compound; space group; case; theory; theoretical band gap [eV]; experimental value
WB2; R-3m, no. 166; -; r²SCAN; 0.00; WB2 (P63/mmc): band gap = 0 eV (metallic, no gap)
Zr4CoRu3Si4; P-1; -; r2SCAN+rVV10; 0.00; -
SnSe; Cc, no. 9; -; vdW-DF; 0.72; SnSe (orthorhombic distorted rocksalt): band gap = 0.9 eV
AgAl; P4/nmm, no. 129; -; TASK; 0.00; -
RhNi4; I4/mmm; (001) surface, 8.7 Å film; PBEsol+DMFT; 0.00; -
Sc2Mo2C3; C2/m; (001) surface, 5.2 Å film; LDA; 0.00; -
(11-20)-oriented LiNbO3-type LiReO3 surface; -; 5.1 Å film; HSE06; 0.00; -
(11-20)-oriented Y2SnC surface; P63/mmc, no. 194; 7.2 Å film; LDA; 0.00; -